WSe3 (No. 221) | HSE06 | volume: 29 Å³ per atom
Ba4PBiO (I4mm) | HSEsol | bulk modulus: 39 GPa
Sc3CoAu2 (No. 123) | BLYP | density of states within about 0.2 eV of the Fermi level: 0.802 states/eV per atom | spin polarisation near the Fermi level: 8.99 % | largest spin moment on one atom: 0.903 μB
In2Ga3BP6 (No. 25), fixed In2Ga3BAs6 cell | r2SCAN | lowest optical phonon at the zone centre (negative if imaginary): 41.19 cm⁻¹
Au5Si (P-62m) | HSE06 (remark: doubtful: it includes the strain energy of another functional's geometry) | energy of formation: 0.1 eV per atom
SiC (No. 187) | GFN1-xTB (tight binding) | volume: 10 Å³ per atom [experimental value: SiC (R3m): volume = 10.33 Å³/atom (diffraction)]
zinc-blende BeO | HSE06 | calculated band gap: 8.7 eV [experimental value: BeO (P63mc): band gap = 10.6 eV]
La6Al2O (No. 225), +0.75% strain applied along the [110] axis | HISS | calculated band gap: 0.0 eV
LaYBi2 (No. 166) | rev-vdW-DF2 | density of states within about 0.2 eV of the Fermi level: 0.151 states/eV per atom | mean Fermi velocity: 5.476 10⁵ m/s
SrZrSO6 (No. 149) | DD-r2SCANH | calculated smallest direct gap: 5.447 eV
BaSrSn2Te4 (No. 10) | PBEsol (remark: doubtful) | static permittivity: 33
SrCoO6I (No. 149), fixed SrRhO6I cell | BLYP (remark: without LO-TO splitting) | top optical phonon: 585 cm⁻¹